Calculated properties

Lu10Mn12AlC18 (I-43m) / r²SCAN / largest site-resolved magnetic moment: 1.59 μB / μ0M: 0.00 T / Fermi-level spin polarization magnitude: 0.0 % / ferromagnetic stabilization energy relative to the lowest competing magnetic order: -81 meV per magnetic atom
Zn2FeO3 (I-4m2) / r2SCAN+U / largest site-resolved magnetic moment: 3.30 μB / μ0M: 0.00 T / ferromagnetic stabilization energy relative to the lowest competing magnetic order: -92 meV per magnetic atom
AuPH (C2/c) / r²SCAN / average volume per atom: 30.9 Å^3/atom
Cs2RbPbF6 (Fm-3m) / r²SCAN / total magnetic moment per atom: 0.00 Bohr magnetons per atom
ScNiP (P-62m) / GGA-PBE / ΔEf: -1.18 eV/atom
BePO3F (C2/m) / r2SCAN+rVV10 / density ρ: 2.58 g/cc / energy relative to the most stable decomposition products: 14 meV per atom / cohesive energy per atom: 5.58 eV/atom
BaPt3ZnSi4 (Cmcm) / r2SCAN+rVV10 / ΔEf: -0.68 eV/atom
BaSnAs2 (I-42d), no spin / GGA-PBE / ΔEf: -0.59 eV/atom
BeNH (P4/nmm) / HSE06 / total magnetic moment per atom: 0.00 Bohr magnetons per atom
InPO4 (I-4) / GGA-PBE / average volume per atom: 18.1 Å^3/atom [measured: InPO4 (Cmcm): volume = 11.75 Å³/atom (diffraction)]
YbZnSi (P63/mmc) / r²SCAN / ΔEf: -0.59 eV/atom
Rb2PbTa2O7 (I4/mmm) / r²SCAN / bulk modulus: 98 GPa
ordered InSb0.5As0.5 (P-4m2) / r²SCAN / total magnetic moment per atom: 0.00 Bohr magnetons per atom
NaBiO3 (R3c) / r²SCAN / density ρ: 7.06 g/cc / energy relative to the most stable decomposition products: 44 meV per atom / cohesive energy per atom: 3.61 eV/atom [measured: NaBiO3 (R-3): density = 6.5 g/cm³ (given as relative density)]
CoMn3S4 (Pm) / r²SCAN / average volume per atom: 20.5 Å^3/atom
K2AuH5 (P4/mmm) / GGA-PBE / calculated bandgap: 0.75 eV
FeZrF6 (Fm-3m) / GGA-PBE / total magnetic moment per atom: 0.50 Bohr magnetons per atom
ordered MnTe0.5Se0.5 (R-3m) / r²SCAN / r2SCAN saturation magnetization μ_0M_s: 0.00 T
TeSe2 (C2) / HSE06 / calculated direct band gap: 1.25 eV
Cr2TaNbO8 (P2) / r²SCAN / total magnetic moment per atom: 0.00 Bohr magnetons per atom
UO3 (Cmmm) / HSE06 / calculated bandgap: 3.32 eV [measured: UO3 (phase not stated): band gap = 2.3 eV]
AgGaTe2 (Pna2_1) / r²SCAN / total magnetic moment per atom: 0.00 Bohr magnetons per atom
YMoF6 (Fm-3m) / r²SCAN / ΔEf: -3.48 eV/atom
NaTl3Te4 (I422) / HSE06 / calculated direct band gap: 1.04 eV / density ρ: 7.17 g/cc